Calculated properties

With r2SCAN+D3(BJ), we obtain for PdO₂F₅ (space group P1) (at a pressure of 1.5 GPa) an average volume per atom of 11.8 Å³ per atom.
Measurements on unstrained MoB (I41/amd) find a volume of 10.23 Å³/atom (diffraction). With PET-MAD-S 1.6 (machine-learned potential), we obtain for β-MoB (+1% (100) biaxial strain) an average volume per atom of 10.4 Å³ per atom.